DFT results

compound  symmetry  system  expt.  theory  remark  result
AuCu2Sn (100) surface  No. 40  8.7 Å film  -  PBE+rVV10L  -  WF 4.56 eV
InI  No. 63  -  -  PBE0@PBE  -  theoretical E_g 1.88 eV
Pr2O3 (0001) surface  No. 164  5.9 Å film  Pr2O3 (phase not stated): electron affinity = 2.5 eV  r2SCAN  -  electron affinity χ 3.26 eV
Ti2CN (110) surface  No. 123  6.4 Å film  -  PBE  -  average DOS within approximately ±0.2 eV of the Fermi level 0.320 states/eV per atom
Mn2FeCo3P3  No. 38  -  -  PBEsol  -  volumetric mass density 7.487 g/cm³; nearest-neighbor distance averaged over all atoms 2.221 Å; lattice constant a 3.397 Å; unit-cell edge length b 9.898 Å; lattice constant c 5.744 Å; mean Mn–neighbor distance (11 nearest neighbors) 2.532 Å
ilmenite-type LiTaO3  -  -  LiTaO3 (R3c): volume = 10.57 Å³/atom (293 K, diffraction)  PBEsol  -  cell volume per atom 11.1 A^3/atom
hexagonal Mn3Ga  -  -  ordered moment = 2.4 μB (D0_19, for Mn)  PBE  not the ground state; doubtful: the run may have ended in a false, metastable or unconverged electronic or spin state  average DOS within approximately ±0.2 eV of the Fermi level 1.633 states/eV per atom; spin polarisation near the Fermi level 49.89 %; max. atomic spin moment m_s 1.306 Bohr magnetons
GaAlN2  No. 8  neutral N-site vacancy (VN) (site 4 of 6), 36-atom cell, from the pure elements  -  PBEsol  -  formation energy 5.95 eV
CdHgTe2  No. 8  neutral Te-site vacancy (VTe) (site 6 of 6), 36-atom cell  -  PBE+D3(BJ)  -  theoretical width of the largest electronic gap close to E_F 0.384 eV; theoretical HOMO-LUMO energy gap ΔE_HL 0.384 eV
ReAg2Cl6  No. 148  two-dimensional crystal, 1 layer  -  LDA  -  E_vac − E_VBM 6.33 eV
CsCl-type CoSi (110) surface  -  9.8 Å film  -  PET-OMat-S (machine-learned potential)  -  γ_surf 0.81 J/m^2
TiMo3N2 (010) surface  No. 44  8.4 Å film  -  PW91  -  average DOS within approximately ±0.2 eV of the Fermi level 0.602 states/eV per atom
Nb2S3Se  No. 156  -  -  PBE+D3(BJ)  doubtful  average DOS within approximately ±0.4 eV of the Fermi level 0.690 states/eV per atom
Co2NiSi6  P-3m1  neutral N interstitial, 36-atom cell  -  PBE  -  maximum change in position of a host atom 0.326 Å
Pb3ZrHfTiO9  No. 6  -  -  rSCAN  -  harmonic average of the effective mass of holes over crystal directions 0.565 m_e
WMoO6  No. 6  two-dimensional crystal, 2 layers  -  HSE06@PBE  -  theoretical direct band gap 3.190 eV
Ga2AlAsSb2 (010) surface  No. 44  8.6 Å film  -  LAK  doubtful: it includes the strain energy of another functional's geometry  γ_surf 0.59 J/m^2
ZrNi4Zn  No. 216  -  -  LAK  -  average DOS within approximately ±0.4 eV of the Fermi level 0.645 states/eV per atom
HfZrSiGeO8  No. 119  -  -  PBEsol  doubtful: it includes the strain energy of another functional's geometry  energy of mixing ΔE_mix (reference states: HfZrSi2O8 and HfZrGe2O8, both in space group I-4m2) 8.117 meV/atom
karrooite (MgTi2O5)  Cmcm  (001) surface, 10.0 Å film  -  r2SCAN  -  nearest-neighbor distance averaged over all atoms 1.845 Å; slab thickness between the outermost nuclei 8.936 Å; minimum nearest-neighbour distance 1.682 Å
Mg3Zn2O5  No. 71  -  -  r2SCAN  -  cell volume per atom 9.5 A^3/atom
YAlO3  No. 167  -  -  HSE06  -  theoretical E_g 6.82 eV
rock-salt PbSe  Fm-3m  (001) surface, 12.4 Å film  PbSe (Fm-3m): electron affinity = 4.2 eV  PBE  -  electron affinity χ 3.50 eV
CdO  -  (001)-oriented slab, about 12 Å thick, with Cu for the outermost Cd  -  LDA  -  average DOS within approximately ±0.2 eV of the Fermi level 0.708 states/eV per atom